DFT results

Compound & Space group & Theory & Result & experiment \\
\hline
MoHg$_7$As$_6$P$_7$ & No. 146 & r2SCAN+rVV10 & modulus of rigidity 10 GPa; Young's modulus E 27 GPa & - \\
(310) Th3P4-type Pa$_3$As$_4$ surface & - & r²SCAN & specific surface energy 1.22 J/m2 & - \\
Ca$_2$Ru$_2$Al$_2$B & No. 139 & GGA-PBEsol & B$_0$ 79 GPa & - \\
Cd4GeS6 & Cc & HSE & volume per atom 24.1 Å³ per atom & volume 23.06 Å³/atom (293 K, diffraction) \\
ordered BeGeSb$_{0.5}$As$_{1.5}$ & No. 5 & r²SCAN & volume per atom 21.1 Å³ per atom & - \\
La$_3$SbTe$_3$ & No. 198 & r2SCAN+rVV10 & density 6.79 g/cm³; decomposition energy (negative if stable) -17 meV atom⁻¹; cohesive energy per atom 5.09 eV/atom & - \\
Ag16Ga8AlB7O32 & I-4 & r2SCANh & magnetic moment 0.00 μB/atom & - \\
Ba$_3$Al$_3$TaSi$_2$O$_{14}$ & No. 150 & HSE & ΔE$_f$ -3.15 eV/atom & - \\